Task: estimate the GGA-PBEsol result for an atomically thin sheet of BiSbTe3.
Answer: a-axis length 4.281 angstrom, mean distance to the closest neighbouring atom 3.033 angstrom and thickness between the outermost atoms 7.424 angstrom

Task: estimate the PBE+U result for Ni3CdRb4F12 (R-3m).
Answer: a-axis length 6.108 angstrom and cell parameter along the c axis 30.26 angstrom

Q: What does GGA-PBEsol give for ZnPb3S4 (R-3m) (at 1 GPa)?
A: The a-axis length is 3.978 angstrom, the cell parameter along the c axis is 39.63 angstrom, the crystallographic density D_x is 7.478 g/cm^3, the mean distance to the closest neighbouring atom is 2.793 angstrom, the minimum first-shell distance around Pb is 2.898 angstrom and the distance from lead to the furthest atom in its first coordination sphere is 2.924 angstrom.

Task: estimate the LDA result for NiCoO2 (P2/m) (-2.4% biaxial strain in the (001) plane).
Answer: a-axis length 2.928 angstrom, b lattice parameter 2.699 angstrom, cell parameter along the c axis 4.191 angstrom, crystallographic density D_x 7.502 g/cm^3, mean distance to the closest neighbouring atom 1.991 angstrom and minimum first-shell distance around Co 1.991 angstrom

Q: What does GGA-PBEsol give for In6Se7 (P21/m) (at 2 GPa)?
A: The a-axis length is 9.270 angstrom, the b lattice parameter is 4.013 angstrom, the cell parameter along the c axis is 17.14 angstrom, the crystallographic density D_x is 6.583 g/cm^3, the mean distance to the closest neighbouring atom is 2.701 angstrom and the minimum first-shell distance around Se is 2.641 angstrom.
Measurements on In6Se7 (P21/m) find a = 9.433 Å (on the paper's own axes).

Task: estimate the r²SCAN result for ordered Zr0.25Ti0.75Si (Cmc21).
Answer: a-axis length 7.354 angstrom, b lattice parameter 10.17 angstrom, cell parameter along the c axis 6.653 angstrom, crystallographic density D_x 4.636 g/cm^3, mean distance to the closest neighbouring atom 2.495 angstrom and minimum first-shell distance around Zr 2.635 angstrom

Task: estimate the r²SCAN result for α-Ga2O3.
Answer: a-axis length 4.985 angstrom, cell parameter along the c axis 13.44 angstrom, crystallographic density D_x 6.457 g/cm^3, mean distance to the closest neighbouring atom 1.925 angstrom, minimum first-shell distance around Ga 1.925 angstrom and distance from gallium to the furthest atom in its first coordination sphere 2.073 angstrom
As measured, it has a = 4.982, c = 13.433 Å (α (corundum)) and a density of 6.44 g/cm³ (corundum, calculated from unit cell).

Task: estimate the GGA-PBE result for PbSrHf2O6 (P4/mmm) (at 3 GPa).
Answer: a-axis length 4.120 angstrom, cell parameter along the c axis 8.245 angstrom, crystallographic density D_x 8.872 g/cm^3, mean distance to the closest neighbouring atom 2.226 angstrom and Pb-site bond length averaged over the 12 nearest neighbours 2.937 angstrom